{"compound": "half-Heusler LiGaSi", "method": "DFT-PBEsol", "longitudinal wave speed cL in a polycrystal [km/s]": 6.135, "polycrystalline shear wave velocity [km/s]": 3.826, "Debye temperature (elastic) [K]": 492.0}
{"compound": "InGaN2", "space_group": "P-4m2", "system": "+1% biaxial strain in the (110) plane", "method": "DFT-PBEsol", "longitudinal wave speed cL in a polycrystal [km/s]": 6.170, "polycrystalline shear wave velocity [km/s]": 3.334, "Debye temperature (elastic) [K]": 466.0}
{"compound": "galena (PbS)", "space_group": "Fm-3m", "method": "DFT-PBE", "longitudinal wave speed cL in a polycrystal [km/s]": 3.550, "polycrystalline shear wave velocity [km/s]": 2.015, "Debye temperature (elastic) [K]": 221.9, "measured": "longitudinal speed of sound = 3460 m/s, or 3.46 km/s (NaCl type), transverse speed of sound = 1900 m/s (300 K, ultrasonic pulse-echo), Debye temperature = 227 K (200 K, calorimetric)"}
{"compound": "ordered Li2Se0.75S0.25", "space_group": "Pm-3m, #221", "method": "DFT-PBEsol", "longitudinal wave speed cL in a polycrystal [km/s]": 5.296, "polycrystalline shear wave velocity [km/s]": 3.267, "Debye temperature (elastic) [K]": 418.2}
{"compound": "YRh2", "space_group": "Fd-3m", "method": "PET-OMAD-S (machine-learned potential)", "longitudinal wave speed cL in a polycrystal [km/s]": 5.162, "polycrystalline shear wave velocity [km/s]": 2.682, "Debye temperature (elastic) [K]": 346.5}
{"compound": "LiInSi", "space_group": "F-43m, #216", "method": "DFT-PBEsol", "longitudinal wave speed cL in a polycrystal [km/s]": 5.171, "polycrystalline shear wave velocity [km/s]": 3.193, "Debye temperature (elastic) [K]": 387.4}
{"compound": "Pb", "space_group": "Fm-3m, #225", "method": "PET-OMAD-S (machine-learned potential)", "longitudinal wave speed cL in a polycrystal [km/s]": 2.083, "polycrystalline shear wave velocity [km/s]": 0.840, "Debye temperature (elastic) [K]": 91.10, "measured": "longitudinal speed of sound = 2050 m/s (293 K, bulk), transverse speed of sound = 0.7 km/s (isotropic), Debye temperature = 88 K (fcc, 298 K)"}
{"compound": "antifluorite Li2S", "space_group": "Fm-3m, #225", "system": "under biaxial strain of -1.5% in the (110) plane", "method": "DFT-PBEsol", "longitudinal wave speed cL in a polycrystal [km/s]": 7.328, "polycrystalline shear wave velocity [km/s]": 4.493, "Debye temperature (elastic) [K]": 602.9}
{"compound": "Nb", "system": "P = 1.5 GPa", "method": "PET-OMAD-S (machine-learned potential)", "longitudinal wave speed cL in a polycrystal [km/s]": 4.537, "polycrystalline shear wave velocity [km/s]": 1.604, "Debye temperature (elastic) [K]": 209.6, "measured": "Nb (Im-3m) at ambient pressure: longitudinal speed of sound = 5.07 km/s, transverse speed of sound = 2.076 km/s (298 K, quasi-isotropic), Debye temperature = 277 K (low-temperature limit)"}
{"compound": "cubic RbZnF3", "method": "PET-OMAD-S (machine-learned potential)", "longitudinal wave speed cL in a polycrystal [km/s]": 5.078, "polycrystalline shear wave velocity [km/s]": 2.760, "Debye temperature (elastic) [K]": 381.6}
{"compound": "MgO", "space_group": "Fm-3m", "method": "PET-OMAD-S (machine-learned potential)", "longitudinal wave speed cL in a polycrystal [km/s]": 9.657, "polycrystalline shear wave velocity [km/s]": 5.963, "Debye temperature (elastic) [K]": 928.4, "measured": "longitudinal speed of sound = 9.71 km/s (rock salt, polycrystal), transverse speed of sound = 6.05 km/s (Voigt-Reuss-Hill average of measured elastic constants), Debye temperature = 950 K (calorimetric, from low-temperature heat capacity)"}
{"compound": "zinc-blende HgSe", "space_group": "F-43m", "method": "DFT-PBEsol", "longitudinal wave speed cL in a polycrystal [km/s]": 2.975, "polycrystalline shear wave velocity [km/s]": 1.344, "Debye temperature (elastic) [K]": 146.9, "measured": "Debye temperature = 152 K (zinc blende, from elastic constants)"}